Simulation summary

We ran WC on PtCu3 in P-6m2, hexagonal and found that its density of states within about 0.2 eV of the Fermi level is 0.347 states/eV per atom and its mean Fermi velocity is 8.381 10⁵ m/s.

We ran PBEsol on ordered InP0.2As0.8 in R3m, rhombohedral and found that its volume is 27.7 Å³ per atom.

We ran r2SCAN on LiVSi2O6 in C2/c and found that its computed gap between filled and empty bands at the mesh's k-points, which can be wider than the band gap (0 if under 0.1 eV) is 1.05 eV.

When a nanosheet of ZrPtS4 (+1% uniaxial strain in its plane, at right angles to a shortest lattice vector) is calculated with PBEsol, the ionization potential is 5.98 eV.

When cubic double perovskite Ba2BiTaO6 is calculated with PBE (remark: without LO-TO splitting), the top optical phonon is 777 cm⁻¹.

We ran PBE on silicon carbide in Fm-3m, cubic (on the lattice of GeC) and found that its mean distance to the nearest neighbour is 2.196 Å and its mean distance from the Si site to its 6 nearest neighbours is 2.196 Å.

When GaAl6P7 in Cm, monoclinic is calculated with WC (remark: doubtful), the mean electron mass is 0.32 electron masses.

We ran PET-OMat-S (machine-learned potential) on Cs4HfGeCl12 in R-3m, rhombohedral and found that its volume is 33.7 Å³ per atom.

We ran PBEsol on CdMnTe2 in Cm, monoclinic (-1.5% uniaxial strain along [100]) and found that its net moment is 0.00 μB per atom.

When ordered Sn0.125Ge0.875Se in Cm, monoclinic is calculated with LDA, the hole mass (harmonic mean over directions) is 0.403 m_e.

We ran LAK on Sn2GeSi in P-4m2 (-1% uniaxial strain along [110]) and found that its computed band gap is 0.25 eV.

When Fe4O3S3 in R32, rhombohedral (at 5 GPa) is calculated with TPSS (remark: not the ground state), the density of states within about 0.2 eV of the Fermi level is 0.650 states/eV per atom, the spin polarisation near the Fermi level is -99.12 % and the largest spin moment on one atom is 1.109 μB.

We ran LDA on Sn2ZnO3 in Cmm2, orthorhombic and found that its computed smallest direct gap is 1.203 eV.

When ZrWO5 in I4mm, tetragonal is calculated with r2SCAN, the mean electron mass is 0.46 electron masses.

We ran GFN1-xTB (tight binding) on WZ indium phosphide and found that its shear modulus (Hill average) is 25.38 GPa, its Young's modulus (Hill average) is 67.67 GPa, its elastic constant C11 is 103.0 GPa, its elastic constant C12 is 52.46 GPa, its elastic constant C13 is 43.18 GPa and its elastic constant C33 is 126.6 GPa. Experimentally, InP (F-43m) has a shear modulus of 34 GPa and a Young's modulus of 89 GPa.

We ran PBEsol on Mg3HgS3Se in Pm, monoclinic and found that its density is 3.873 g/cm³, its mean distance to the nearest neighbour is 2.475 Å, its lattice constant a is 6.624 Å, its lattice constant b is 4.107 Å, its lattice constant c is 7.072 Å and its β of the conventional cell is 90.14 °.

We ran PBE on Be4MoCr in P-3m1, trigonal and found that its computed gap between filled and empty bands at the mesh's k-points, which can be wider than the band gap (0 if under 0.1 eV) is 0.00 eV.

We ran PBE+D3(BJ) on ordered AlAs0.5P0.5 in R3m, rhombohedral and found that its energy of formation is -0.49 eV per atom.

When LuCo3P2 in P6/mmm, hexagonal is calculated with PET-OMat-S (machine-learned potential), the energy of formation is -0.79 eV per atom.

We ran PET-OMAD-S (machine-learned potential) on KBC7 in Amm2 and found that its volume is 13.0 Å³ per atom.

When lead(II) sulfide in P6_3/mmc, hexagonal is calculated with PW91 (remark: doubtful: it includes the strain energy of another functional's geometry), the energy relative to the rocksalt structure is 61.42 meV/atom.

When aluminum nitride is calculated with PBE, the elastic constant C33 is 355.3 GPa and the elastic constant C44 is 112.2 GPa. In the lab, it shows a C33 of 389 GPa and a C44 of 118 GPa.

When AgAl5S8 in F-43m (at 6 GPa) is calculated with PET-OMat-S+D3(BJ) (machine-learned potential), the volume is 17.2 Å³ per atom.

We ran MACE-MPA-0 (machine-learned potential) on LuScO3 in C2/m and found that its energy of formation is -3.69 eV per atom.

When InTaS2Se2 in Pm, monoclinic (+1% biaxial strain in the (100) plane) is calculated with PBE+D3(BJ) (remark: without LO-TO splitting), the top optical phonon is 326 cm⁻¹.

When ZnMn3Te4 in P-3m1, trigonal is calculated with PBE, the density of states within about 0.2 eV of the Fermi level is 0.618 states/eV per atom, the spin polarisation near the Fermi level is -2.73 % and the largest spin moment on one atom is 3.750 μB.

When In3AlP3As in Aem2 (+1% uniaxial strain along [010]) is calculated with GLLB-SC, the computed smallest direct gap is 1.895 eV.

We ran r2SCAN on TiW3 in C2/m, monoclinic (-2% uniaxial strain along [010]) and found that its density of states within about 0.2 eV of the Fermi level is 0.663 states/eV per atom, its energy relative to the unstrained cell is 5.286 meV/atom and its uniaxial stress, positive in tension is -5.440 GPa.

We ran LDA on RbLiMgF4 in P4/mmm, tetragonal (remark: doubtful) and found that its hole mass (harmonic mean over directions) is 3.284 m_e.

We ran PBE on lead metasilicate in Pm-3m, cubic (-1.6% biaxial strain in the (111) plane) and found that its volume is 10.2 Å³ per atom. When unstrained PbSiO3 (P2/c) is measured, the volume is 14.93 Å³/atom (diffraction).

We ran BLYP on a nanosheet of hafnium diselenide (+0.5% biaxial strain in its plane) and found that its energy relative to the unstrained cell is 0.570 meV/atom and its mean in-plane stress, positive in tension is 0.495 N/m.

We ran PBE on NaCrP2S7 in C2, monoclinic (+2.4% biaxial strain in the (001) plane) and found that its largest spin moment on one atom is 2.824 μB, its energy relative to the unstrained cell is 5.064 meV/atom and its mean in-plane stress, positive in tension is 1.403 GPa.